[DFT-HSE06] NiCN2 (space group Cmcm), P substituting for N, 1 in 16 (remark: doubtful): calculated width of the largest electronic gap close to E_F = 1.907 eV, M_tot per cell = 0.000 μB
[DFT-PBEsol] Na2CdGeO4 (space group I-4), neutral Ge vacancy, 40-atom cell: calculated width of the largest electronic gap close to E_F = 0.577 eV, calculated electronic gap between occupied and empty levels = 0.577 eV
[HSE06+D3(BJ)] HfZrSSe3 (space group P3m1), I_S defect (next to 3 Zr), 1 in 6 (remark: doubtful): calculated width of the largest electronic gap close to E_F = 0.591 eV, M_tot per cell = 0.500 μB, largest on-site spin moment = 0.108 μB
[DFT-PBEsol] Sc3CrS6 (space group R-3), Br_S defect, 4.17% Br (remark: doubtful: the moment doesn't fit the electron count, so bands are partly filled on this k-mesh): calculated width of the largest electronic gap close to E_F = 0.652 eV, calculated electronic gap between occupied and empty levels = 0.000 eV
[GFN1-xTB (tight binding)] B4P3As (space group Amm2), neutral Cu_i defect, 32-atom cell: calculated width of the largest electronic gap close to E_F = 1.684 eV, calculated electronic gap between occupied and empty levels = 0.000 eV
[DD-RSH-CAM] K2FeCuC6N6 (space group P-1), neutral K vacancy, 32-atom cell (remark: doubtful): calculated width of the largest electronic gap close to E_F = 3.928 eV
[HSE06+D3(BJ)] Nb2S9 (space group P-1): calculated width of the largest electronic gap close to E_F = 2.068 eV, calculated electronic gap between occupied and empty levels = 2.068 eV
[r2SCAN+rVV10] xieite (iron(II) chromite): calculated width of the largest electronic gap close to E_F = 1.381 eV, calculated electronic gap between occupied and empty levels = 0.307 eV [experimental value: FeCr2O4 (Fddd): band gap = 2.5 eV (single crystal, 10 K, optical conductivity onset from reflectivity)]
[r2SCAN+rVV10] Zr2Pt2AlBi (space group Fdd2), Au_Pt defect, 1 in 8: calculated width of the largest electronic gap close to E_F = 1.027 eV, calculated electronic gap between occupied and empty levels = 0.000 eV
[DFT-PBEsol] ordered In0.2Ga0.8N (space group Imm2), neutral V_N defect (next to 2 Ga and 2 In), 30-atom cell: calculated width of the largest electronic gap close to E_F = 1.604 eV, calculated electronic gap between occupied and empty levels = 0.000 eV [experimental value: In0.2Ga0.8N (alloy, P63mc): band gap = 2.4 eV (film, 298 K, n-type, corrected for Fermi energy using interpolated electron mass, resonant Raman scattering)]
[HSE06+SOC] AcHBrI (space group R3m): calculated width of the largest electronic gap close to E_F = 4.442 eV, calculated electronic gap between occupied and empty levels = 4.442 eV
[DFT-HSE06] KRhO2 (space group R-3m), N_O defect, 7.14% N: calculated width of the largest electronic gap close to E_F = 1.852 eV, calculated electronic gap between occupied and empty levels = 1.852 eV, M_tot per cell = 1 μB, largest on-site spin moment = 0.380 μB
[DD-PBE0] CuSn2GaO4 (space group C2/m): calculated width of the largest electronic gap close to E_F = 1.621 eV, calculated electronic gap between occupied and empty levels = 1.621 eV
[r2SCAN+rVV10] Sc2InAlN4 (space group P4mm): calculated width of the largest electronic gap close to E_F = 0.554 eV, calculated electronic gap between occupied and empty levels = 0.554 eV
[DD-r2SCANH] Fr2RbNbTe4 (space group I-42m): calculated width of the largest electronic gap close to E_F = 2.710 eV, calculated electronic gap between occupied and empty levels = 2.710 eV
[DFT-HSE06] Cu2SiS3 (space group Cmc21): calculated width of the largest electronic gap close to E_F = 2.490 eV, calculated electronic gap between occupied and empty levels = 2.490 eV [experimental value: Cu2SiS3 (phase not stated): band gap = 2.56 eV]
[DFT-PBEsol] Rb3OI (space group P63/mmc), Br_I defect, 1 in 6: calculated width of the largest electronic gap close to E_F = 1.031 eV, calculated electronic gap between occupied and empty levels = 1.031 eV
[DSH] CsRbPtC2 (space group P3m1), neutral Cs_Rb defect, 30-atom cell: calculated width of the largest electronic gap close to E_F = 2.756 eV, calculated electronic gap between occupied and empty levels = 2.756 eV
[DD-r2SCANH] CdZn2SeTe2 (space group C222), neutral Se-on-Te antisite, 24-atom cell: calculated width of the largest electronic gap close to E_F = 0.858 eV, calculated electronic gap between occupied and empty levels = 0.858 eV
[DFT-r2SCAN] CuInTe2 (space group I-42d): calculated width of the largest electronic gap close to E_F = 0.419 eV, calculated electronic gap between occupied and empty levels = 0.419 eV [experimental value: band gap = 0.95 eV (chalcopyrite, 298 K)]
[DFT-HSE06] thortveitite-type YDS, Ge_O defect (site 3 of 3), 4.76% Ge: calculated width of the largest electronic gap close to E_F = 2.330 eV, calculated electronic gap between occupied and empty levels = 2.330 eV
[DFT-HSE06] Mg2SiO4 (space group Cmc21): calculated width of the largest electronic gap close to E_F = 6.752 eV, calculated electronic gap between occupied and empty levels = 6.752 eV [experimental value: Mg2SiO4 (forsterite, Pnma): band gap = 8.4 eV (single crystal)]
[DFT-HSE06] zinc gallium oxide (space group I41/amd), Ag_Ga defect, 1 in 8 (remark: doubtful): calculated width of the largest electronic gap close to E_F = 1.483 eV
[r2SCAN+rVV10] Nb2FePtSn2 (space group Fdd2), P_Sn defect, 1 in 8: calculated width of the largest electronic gap close to E_F = 0.693 eV, calculated electronic gap between occupied and empty levels = 0.000 eV
[DFT-HSE06] high-pressure δ-vanadia, Zr_V defect, 1 in 8: calculated width of the largest electronic gap close to E_F = 2.940 eV, calculated electronic gap between occupied and empty levels = 0.000 eV [experimental value: undoped V2O5 (orthorhombic, Pmmn): band gap = 2.24 eV (semiconducting state, below transition temperature)]
[DFT-PBEsol] CdZn5S2Se4 (space group P3m1), neutral Cd-on-Zn antisite (site 4 of 5), 36-atom cell: calculated width of the largest electronic gap close to E_F = 1.169 eV, calculated electronic gap between occupied and empty levels = 1.169 eV
[DFT-HSE06] alpha-BaZrP2O8 (space group C2/m), S_O defect (site 2 of 3), 1 in 32: calculated width of the largest electronic gap close to E_F = 5.194 eV, calculated electronic gap between occupied and empty levels = 5.194 eV
[GW (G0W0 from HSE06)] SnGe2Si3N8 (space group R-3m), P_N defect (next to 1 Ge and 3 Si), 1 in 16: calculated width of the largest electronic gap close to E_F = 2.264 eV, calculated electronic gap between occupied and empty levels = 2.264 eV
[DD-RSH-CAM] germanium(IV) sulfide (space group I-42d): calculated width of the largest electronic gap close to E_F = 4.347 eV, calculated electronic gap between occupied and empty levels = 4.347 eV [experimental value: GeS2 (phase not stated): band gap = 3.4 eV]
[BEEF-vdW] MgH4O2I2 (space group C2/m): calculated width of the largest electronic gap close to E_F = 3.806 eV, calculated electronic gap between occupied and empty levels = 3.806 eV
[HLE16] In6AlP7 (space group R3m), Zn_In defect (site 4 of 6), 16.7% Zn: calculated width of the largest electronic gap close to E_F = 1.196 eV, calculated electronic gap between occupied and empty levels = 0.000 eV
[DFT-HSE06] CdHgZn2S4 (space group I-4), neutral Hg vacancy, 32-atom cell (remark: doubtful: the moment doesn't fit the electron count, so bands are partly filled on this k-mesh): calculated width of the largest electronic gap close to E_F = 1.615 eV, calculated electronic gap between occupied and empty levels = 0.000 eV, M_tot per cell = 1.75 μB, largest on-site spin moment = 0.263 μB